Formula & Space group & Case & lab value & Functional & Volume [Å³/atom] \\
\hline
orthorhombic CoPt$_3$Ni$_4$ & Imm2 & under biaxial strain of +1% in the (100) plane & - & DFT-PBEsol & 12.4 \\
tetragonal Cu$_2$ZnGeTe$_4$ & I$\bar{4}$2m & under biaxial strain of -0.5% in the (110) plane & - & DFT-PBEsol & 26.6 \\
trigonal NbTi$_2$Si$_3$C$_6$ & P3m1 & - & - & PET-OMat-S (machine-learned potential) & 12.1 \\
La2Co2Ga & R-3m & - & - & MACE-MPA-0 (machine-learned potential) & 24.2 \\
monoclinic Ir$_3$Se$_2$Te$_4$ & C2/m & under uniaxial strain of +0.75% in the [100] direction & - & DFT-r2SCAN & 22.7 \\
orthorhombic TaPt$_2$ & Immm & - & TaPt2 (Cmcm): volume 15.90 Å³/atom (diffraction) & DFT-PBEsol & 15.6 \\
monoclinic RbAuTeSe$_2$ & C2/c & - & - & HSE12 & 34.8 \\
monoclinic IrTaO$_4$ & P2/c & - & - & DFT-PBEsol & 11.0 \\
monoclinic C$_6$H$_4$BCl$_3$N$_2$Se & C2/m & at 6 GPa & C6H4BCl3N2Se (C2/m) at ambient pressure: volume 14.43 Å³/atom (296 K, diffraction) & HSE06+D3(BJ) & 11.2 \\
tetragonal FeIn$_2$S$_4$ & I$\bar{4}$ & - & - & DFT-PBEsol & 23.3 \\
orthorhombic Fe$_5$B$_2$ & Cmmm & - & - & DFT-r2SCAN & 9.7 \\
cubic double perovskite ScPb$_2$TaO$_6$ & - & - & - & DFT-r2SCAN & 13.5 \\